First-principles data

NiCl2, isolated sheet by PBE -> maximum site-projected spin moment 1.460 μ_B
ordered CdSe0.25Te0.75 (space group C2/m) by LDA -> DOS near E_F (about ±0.2 eV) 0.412 states/eV per atom
B5AlN5P (space group P3m1) by MACE-MPA-0 (machine-learned potential) -> bulk modulus B_0 277 GPa
ordered Ge0.9Si0.1 (space group R3m), +1.2% biaxial strain parallel to (0001) by LDA -> out-of-plane strain ε_⊥ for the (0001) orientation -0.465 %
NiCu7 (space group Fm-3m) by PBEsol -> formation energy from the elements 0.0 eV/atom
PtZnOSe (space group R3m) by PET-OMat-S (machine-learned potential) (remark: without LO-TO splitting) -> highest phonon wavenumber at q = 0 (without LO–TO splitting) 476 cm⁻¹
ordered Hf0.75Zr0.25O2 (space group Amm2) by PBE -> calculated minimum direct band gap 4.473 eV
ordered PdGe0.5Si0.5 (space group Cm), cell parameters taken from Ni2GeSi by LDA -> DOS near E_F (about ±0.4 eV) 0.203 states/eV per atom
PbS, isolated sheet by HSE06 -> calculated minimum direct band gap 2.204 eV
PbMgSSe (space group P4/mmm) by PBEsol -> min. optical phonon freq. at Γ (imag. as negative) -127.2 cm⁻¹
Sc2PtZn (space group Fm-3m) by LDA -> average volume per atom 17 Å³ per atom
PbTi2SnO6 (space group P4/mmm), at 6 GPa by PBE (remark: without LO-TO splitting) -> highest phonon wavenumber at q = 0 (without LO–TO splitting) 718 cm⁻¹
ZnRh2O4 (space group Fd-3m) by PBEsol -> formation energy from the elements -1.0 eV/atom
CoGa3 (space group P42/mnm), -1% uniaxial strain along [001] by PBE -> average volume per atom 16 Å³ per atom; vs measured: unstrained CoGa3 (P42/mnm): volume 15.33 Å³/atom (diffraction)
Hf3Si3N8 (space group P-6) by r2SCAN -> average electron effective mass 0.44 m_e
HfW3C2 (space group P63/mmc), +1% biaxial strain parallel to (0001) by vdW-DF-cx -> calculated band gap 0.0 eV
IrPtSi2 (space group P21/m), -1.5% biaxial strain parallel to (001) by PET-OMAD-S (machine-learned potential) -> average volume per atom 14 Å³ per atom
Sc2O3 (space group R3m), uniaxial [1-100] strain of +0.5% by PBEsol -> average transverse strain -0.198 %
NaYF4 (space group R-3m) by GW (G₀W₀@PBE) -> calculated band gap 10.1 eV
MoCo (space group R-3m), +1.5% biaxial strain parallel to (0001) by WC -> magnetization M 0.0 μ_B/atom
simple cubic Sb, starting from the Pm-3m structure by PET-MAD-S 1.6 (machine-learned potential) -> Hill shear modulus 25.87 GPa, VRH-averaged elastic modulus E 66.71 GPa, C11 128.0 GPa, C12 15.06 GPa, C44 14.41 GPa, isotropic Poisson ratio (VRH) 0.289; vs measured: Sb (R-3m): Young's modulus 78 GPa (293 K); Sb (rhombohedral, R-3m): Poisson's ratio 0.33 (polycrystal, derived from measured elastic moduli); Sb (trigonal, R-3m): shear modulus 20 GPa
ZrSiO4 (space group P2) by HSE06@PBE -> calculated band gap 6.7 eV; vs measured: ZrSiO4 (I41/amd): band gap 7.1 eV (estimate from synchrotron-excited luminescence spectra)
Hf3NbO8 (space group Pm-3m), -3% biaxial strain in the (001) plane by r2SCAN -> average volume per atom 10 Å³ per atom
MgLaYO4 (space group I4mm) by r2SCAN -> average volume per atom 13 Å³ per atom